We ran MGGAC on In₂Ga₃AsSb₄ [R3m] and found that its calculated band gap is 0.77 eV.
We ran LDA on KI2 [R-3m] and found that its calculated band gap is 1.42 eV.
When In₂ZnSnN₄ [Pm] is calculated with r2SCAN, the lattice constant a is 5.610 Å, the lattice constant b is 3.463 Å, the lattice constant c is 6.009 Å, the density is 6.682 g/cm³, the mean distance to the nearest neighbour is 2.070 Å and the β of the conventional cell is 90.08 °.
We ran PET-OMAD-S (machine-learned potential) on BaZn₂Al₃ [P6/mmm] and found that its bulk modulus is 60 GPa.
We ran SevenNet-0 (machine-learned potential) on In₃GaS₄ [Cmcm] and found that its volume is 25.6 Å³ per atom.
We ran r2SCAN on BeMg₂Zn₂Te₅ [R3m] (remark: without LO-TO splitting) and found that its highest zone-center phonon frequency is 467 cm⁻¹.
When PbCl₂ (lead chloride) [P2₁/m] ((100) plane strained biaxially by +1%) is calculated with LAK, the volume is 31.0 Å³ per atom. Experiment gives unstrained PbCl2 (Pnma) a volume of 25.91 Å³/atom (diffraction).
When AuCu₂VSe₄ [P4̄2m] is calculated with r2SCAN, the lowest optical phonon at the zone centre (negative if imaginary) is 44.69 cm⁻¹.
When Ta₃MoSi₂ [Cmmm] is calculated with HSE06, the formation energy is -0.29 eV per atom.
When LaPtIrP₂ [I4̄m2] is calculated with PET-OMAD-S (machine-learned potential) (remark: doubtful: it relaxed to a cell whose proportions differ from the given one's by over 8%; without LO-TO splitting), the highest zone-center phonon frequency is 363 cm⁻¹.
When Cu₂Ge₃O₈ [C2/m] is calculated with PBEsol+U (remark: not the ground state), the largest spin moment on one atom is 0.687 μB.
We ran PET-MAD-S 1.6 (machine-learned potential) on PdIn [Pm-3m] (remark: without LO-TO splitting) and found that its highest zone-center phonon frequency is 133 cm⁻¹.